Computed values

[r²SCAN+rVV10] Pt₃NiGeSi₃ (Pm), pressurized to 16 GPa: DOS within ~0.2 eV of EF = 0.227 states/eV per atom
[MS2] NbW2Mo (Cmm2), -3% biaxial strain in the (010) plane, other dimensions held: DOS within ~0.2 eV of EF = 0.397 states/eV per atom, Fermi-surface average of vF = 8.024 10⁵ m/s
[PBE+D3(BJ)] Bi₂O₂Te (R3̄m): DOS within ~0.2 eV of EF = 0.168 states/eV per atom
[revTPSS] TaMoCN (P3m1), [0001], [11̄00] shear strain component = +3.6%: DOS within ~0.2 eV of EF = 0.259 states/eV per atom, Fermi-surface average of vF = 3.535 10⁵ m/s
[DFT-PBEsol] intermetallic Ag₂NiSn (Fm3̄m): DOS within ~0.2 eV of EF = 0.550 states/eV per atom, Fermi-surface average of vF = 5.888 10⁵ m/s
[DFT-PBEsol] intermetallic Mn₂Fe₅Pt (Amm2), in the Mn₂Fe₅Ni lattice: DOS within ~0.2 eV of EF = 1.461 states/eV per atom, spin polarization near EF = 8.23 %, largest single-site spin moment (m_max) = 2.158 μ_B
[DFT-PBEsol] Mo6PtAl (Pm-3), +1.5% uniaxial strain along [111]: DOS within ~0.2 eV of EF = 0.532 states/eV per atom, strain-induced change in total energy = 2.649 meV/atom, uniaxial tensile stress (negative in compression) = 3.910 GPa
[DFT-PBEsol] CaMn2P2 (P-3m1), on the lattice of SrMn2P2: DOS within ~0.2 eV of EF = 0.673 states/eV per atom, spin polarization near EF = 19.00 %, largest single-site spin moment (m_max) = 1.896 μ_B; vs expt.: unstrained CaMn2P2 (P-3m1): ordered moment 4.2 μB (single crystal, for Mn, 6 K, single-crystal neutron diffraction)
[PBE+D3(BJ)] NiAs-type AlAs (P63/mmc): DOS within ~0.2 eV of EF = 0.197 states/eV per atom, Fermi-surface average of vF = 6.639 10⁵ m/s
[DFT-PBEsol] intermetallic TiAu₂ (I4/mmm): DOS within ~0.2 eV of EF = 0.607 states/eV per atom, Fermi-surface average of vF = 2.050 10⁵ m/s, spin polarization near EF = 31.94 %, largest single-site spin moment (m_max) = 0.227 μ_B
[DFT-PBEsol] intermetallic WMoCo₃Ru₃ (P6̄m2), pressurized to 20 GPa: DOS within ~0.2 eV of EF = 0.741 states/eV per atom
[DFT-PBE] AsRuO₃ (R3m), under biaxial strain of -1.6% in the (0001) plane: DOS within ~0.2 eV of EF = 0.628 states/eV per atom
[DFT-PBEsol] intermetallic IrMn (P4/mmm) (remark: not the ground state): DOS within ~0.2 eV of EF = 0.975 states/eV per atom, Fermi-surface average of vF = 4.897 10⁵ m/s, spin polarization near EF = 15.58 %, largest single-site spin moment (m_max) = 1.157 μ_B
[DFT-PBEsol] YTiGe (yttrium titanium germanide) (P4/nmm), under biaxial strain of -1.2% in the (001) plane: DOS within ~0.2 eV of EF = 1.069 states/eV per atom, strain-induced change in total energy = 4.229 meV/atom, half-trace of the in-plane stress tensor (compression negative) = -2.402 GPa
[DFT-PBEsol] beta-Sn (I4₁/amd): DOS within ~0.2 eV of EF = 0.467 states/eV per atom, Fermi-surface average of vF = 12.91 10⁵ m/s, total energy with respect to the diamond structure = -24.57 meV/atom
[GFN1-xTB (tight binding)] NbWMoS₆ (niobium tungsten molybdenum sulfide) (Cm), under biaxial strain of +1% in the (100) plane: DOS within ~0.2 eV of EF = 0.645 states/eV per atom